Calculated properties

Task: estimate the PBE result for rock-salt EuTe.
Answer: V/N 35 Å³ per atom
As measured, it has a volume of 35.68 Å³/atom (diffraction).